Formula & Space group & System & Functional & Remark & Net magnetic moment [μB per atom] & measured \\
\hline
ReWSe$_4$ & P-6m2 & - & LDA & - & 0.00 & - \\
Ni$_3$GeO$_4$ & Cm & +1% uniaxial strain along [001] & rev-vdW-DF2 & - & 0.47 & - \\
SnVO$_4$ & Cmmm & +2.4% shear strain between [100] and [001] & GGA-PBEsol & - & 0.17 & - \\
Mn$_3$Ge & Pm-3n & +1% uniaxial strain along [001] & GGA-PBEsol & - & 0.57 & unstrained Mn3Ge (D0_22, I4/mmm): saturation moment per atom 0.23 μB (298 K, composition Mn3.4Ge) \\
Mn$_9$BaAs$_5$ & P6$_3$/mmc & - & GGA-PBE & - & 1.25 & - \\
NaLaRu2O6 & I-42m & - & RPBE & - & 0.37 & - \\
TaCo$_6$GeSi & P-6 & spins ferromagnetic & GGA-PBEsol & - & 0.31 & - \\
FeN (iron mononitride) & I4/mmm & - & r2SCAN+rVV10 & - & 0.00 & - \\
Ni$_3$Co$_3$FeGe & P4mm & - & r²SCAN & - & 1.13 & - \\
spinel CdCr2Se4 & Fd-3m & +2% uniaxial strain along [111], other dimensions held & r²SCAN & - & 0.86 & unstrained CdCr2Se4 (spinel, Fd-3m): saturation moment per atom 0.86 μB (4.2 K) \\
Mn$_2$SeTe & P-6m2 & -3.6% uniaxial strain along [0001] & GGA-PBEsol & - & 0.00 & - \\
BaSrCoNiO5 & Pmmm & at 4 GPa & LDA & - & 0.40 & - \\
PtNi & P-6m2 & - & r²SCAN & - & 0.58 & Ni0.5Pt0.5 (alloy, Fm-3m): saturation moment per atom 0.22 μB (average moment per atom) \\
CrTi$_4$C$_5$ & R-3m & -1.5% biaxial strain in the (0001) plane & GGA-PBE & doubtful & 0.02 & - \\
ZnMnCd$_2$Te$_4$ & Cm & - & PBEsol+U & - & 0.62 & - \\
Mg4FeAlO7 & P63/mmc & - & r²SCAN & - & 0.39 & - \\
Pb2HfRuO6 & C2/m & - & vdW-DF2 & - & 0.20 & - \\
FePdPt2 & P4/mmm & on the lattice of FePdNi2 & LDA (VWN) & - & 0.87 & - \\
MnFe4Co3 & Pm & -0.5% uniaxial strain along [001] & LDA & - & 2.05 & - \\
Ni$_4$MgSrO$_8$ & I-4m2 & spins alternating (110) planes & GGA-PBEsol & - & 0.00 & - \\
LiFeSb & P4/nmm & - & r²SCAN & - & 0.93 & - \\
B20 MnSi & P213 & - & TPSS & - & 0.49 & saturation moment per atom 0.2 μB (cubic B20, single crystal, SQUID magnetometry) \\
VNbO4 & P-4m2 & at 6 GPa & GGA-PBE & - & 0.33 & - \\
CoMnTe$_2$ & Pmma & -1% biaxial strain in the (001) plane & GGA-PBEsol & - & 0.58 & - \\
Fe$_2$Mn$_3$O$_5$ & R-3m & - & GGA-PBE & - & 2.20 & - \\
Ni$_3$BiF$_{12}$ & Im-3m & - & PBE+U & - & 0.31 & - \\
PdCo3 & R-3m & -1.5% biaxial strain in the (0001) plane & GGA-PBE & - & 1.33 & - \\
HfVSSe$_3$ & P3m1 & +1% uniaxial strain along [11-20] & PBE+D3(BJ) & - & 0.17 & - \\
Mn$_2$GeMoO$_7$ & Cm & -3% biaxial strain in the (001) plane, other dimensions held & PBE+U & - & 0.91 & - \\
PrLiOS & P4/nmm & - & r²SCAN & - & 0.50 & - \\
MnS (manganese sulfide) & Cmc2$_1$ & +3% shear strain between [100] and [010] & GGA-PBEsol & - & 0.00 & - \\
IrCo7 & P-6m2 & +1.5% biaxial strain in the (0001) plane & GGA-PBEsol & - & 1.49 & - \\